Calculated properties

r2SCAN run on YCuAs2 (space group P4/nmm), substitutional Ga on the As site (4-fold site), 1 in 16 finished: density of states within about 0.4 eV of the Fermi energy = 0.261 states/eV per atom
PBEsol run on La2Zn6Pb3Si (space group P-6m2) (remark: doubtful: the cell and its end members may not have kept one structure) finished: LaZn3Si2–LaZn3Pb2 mixing energy (P6/mmm endmembers as reference) = 24.48 meV per atom
PBEsol run on (010)-oriented alpha-lead fluoride surface (space group Pnma), 5.8 Å film finished: nearest-neighbor distance averaged over all atoms = 2.374 Å, film thickness (nucleus to nucleus) = 3.930 Å, minimum interatomic distance = 2.302 Å
PBEsol run on InGaAsSb (space group Pm) finished: mean separation ⟨d⟩ between arsenic and its 4 closest neighbors = 2.582 Å
r2SCAN run on (0001)-oriented ilmenite-type magnesium metagermanate surface (space group R-3), 13.9 Å film finished: calculated energy band gap = 4.62 eV [expt.: bulk MgGeO3 (Pbca): optical gap 5.68 eV (polycrystal, 295 K, diffuse reflectance)]
optB88-vdW run on (001)-oriented HfMo2Si6 surface (space group C222), 13.0 Å film (remark: doubtful: it includes the strain energy of another functional's geometry) finished: γ_surf = 2.10 J/m2
optB88-vdW run on (001)-oriented rock salt indium nitride surface (space group Fm-3m), 9.3 Å film finished: density of states within about 0.2 eV of the Fermi energy = 0.270 states/eV per atom
PBEsol run on (11-20)-oriented Li2TaSbO6 surface (space group R-3), 7.8 Å film finished: calculated energy band gap = 2.10 eV
HSE06 run on Pb3ZrSn2O9 (space group Amm2) finished: calculated energy band gap = 3.83 eV
MACE-MPA-0 (machine-learned potential) run on Hf4Se3Te5 (space group P3m1), substitutional I on the Te site (site 1 of 5), 1 in 15 (remark: doubtful: it includes the strain energy of another functional's geometry) finished: substitutional energy = -0.25 eV
PET-OMAD-S (machine-learned potential) run on SnP (space group I4mm), (100) surface, 11.6 Å film finished: γ_surf = 0.74 J/m2
rSCAN run on HfSnSi2O8 (space group Cmm2) finished: calculated largest energy gap near the Fermi level = 3.048 eV, calculated energy gap between occupied and unoccupied states = 3.048 eV
r2SCAN run on sodium metasilicate (space group Cm), neutral Si vacancy defect, 36-atom cell, from the pure elements (remark: doubtful) finished: formation energy = 12.56 eV
PET-OMAD-S (machine-learned potential) run on Ru4GeSi3 (space group R3), neutral Ru vacancy defect (next to 1 Ge, 6 Ru and 6 Si), 32-atom cell, from the pure elements finished: formation energy = 1.30 eV
WC run on TiO2 (space group Pnma), (001) surface, 9.0 Å film finished: electron affinity χ = 3.82 eV [expt.: TiO2 (phase not stated): electron affinity 4.1 eV (from conduction band minimum versus vacuum)]
PBE run on CaPd2As2 (space group I4/mmm), (100) surface, 4.4 Å film (remark: doubtful) finished: density of states within about 0.2 eV of the Fermi energy = 0.443 states/eV per atom
PBE run on LaSbTe (space group P4/nmm) finished: cell length a = 4.424 Å, c = 9.642 Å, D_calc = 6.834 g/cm³, nearest-neighbor distance averaged over all atoms = 3.214 Å, minimum interatomic distance = 3.128 Å [expt.: a = 4.399, c = 9.566 Å (single crystal, 273 K, single-crystal X-ray diffraction)]
r²SCAN+D4 run on (100)-oriented magnesium oxide surface (space group P42/mnm), 13.9 Å film (remark: doubtful: it includes the strain energy of another functional's geometry) finished: γ_surf = 1.09 J/m2 [expt.: MgO (phase not stated): surface energy 1.2 J/m² ((100) face, 77 K, effective fracture surface energy, in liquid N2, cleavage)]
PBEsol run on Cd2ZnS3 (space group P3m1), (11-20) surface, 6.1 Å film (remark: doubtful: it includes the strain energy of another functional's geometry) finished: γ_surf = 0.44 J/m2
HSE06@PBE run on (10-10)-oriented w-boron nitride surface (space group P63mc), 11.1 Å film finished: calculated energy band gap = 5.29 eV [expt.: bulk BN (hexagonal, P63/mmc): band gap 5.97 eV (bulk)]
PBEsol run on (010)-oriented SnGe2Se3 surface (space group Cm), 4.0 Å film finished: electron affinity χ = 3.88 eV
r2SCAN run on HfTi2NbN4 (space group P-1), neutral N vacancy defect (next to 2 Hf, 1 Nb and 3 Ti), 32-atom cell, from the pure elements finished: formation energy = 2.98 eV
MS2 run on wurtzite AlP (space group P63mc), (10-10) surface, 16.8 Å film finished: VBM depth below vacuum = 5.96 eV
SevenNet-0 (machine-learned potential) run on ThRhAl (space group P-62m), (10-10) surface, 6.1 Å film finished: γ_surf = 1.12 J/m2
WC run on Ni4Mn3Al (space group Im-3m) finished: magnetic moment = 1.59 μB/atom
PET-OMat-S (machine-learned potential) run on (110)-oriented Mg4Ni3 surface (space group C2/m), 11.4 Å film finished: γ_surf = 1.03 J/m2
r2SCAN run on FeCo2NiB4 (space group Amm2) finished: density of states within about 0.4 eV of the Fermi energy = 0.412 states/eV per atom, spin polarisation of the electronic states near the Fermi level = 3.97 %, largest atomic spin magnetic moment = 1.198 μB
PBEsol run on (11-20)-oriented ZrSiC2 surface (space group P3m1), 5.0 Å film finished: vacuum work function = 3.57 eV
MACE-MPA-0+D3(BJ) (machine-learned potential) run on GaAlO3 (space group R-3), neutral Al-on-Ga antisite, 40-atom cell, from the pure elements finished: formation energy = -2.83 eV
HSE06@PBE run on Li3AgPCl (space group R3m) finished: calculated energy band gap = 2.93 eV
PBEsol run on K4HgP2 (space group R-3m), Rb substituting for K (10-fold site), 1 in 16 finished: substitutional energy = 0.06 eV
r2SCAN run on (11-20)-oriented SnSi4C3Ge2 surface (space group R3m), 3.5 Å film finished: VBM depth below vacuum = 4.82 eV